First-principles data

SG4 predicts that orthorhombic barium silicide ((010)-plane biaxial strain: +1.6%) has a volume of 28.0 Å³ per atom. Experimentally, unstrained BaSi2 (Pnma) has a volume of 29.03 Å³/atom (diffraction).
SevenNet-0 (machine-learned potential) predicts that Ba$_2$InO$_4$ (I4/mmm) has a lowest optical phonon at the zone centre (negative if imaginary) of 72.57 cm⁻¹.
SCAN gives AuCd$_5$ (P$\bar{6}$2m) a density of states within about 0.2 eV of the Fermi level of 0.193 states/eV per atom.
HISS predicts that Cs$_2$LiAg$_3$F$_6$ (C2) has a calculated smallest direct gap of 4.091 eV.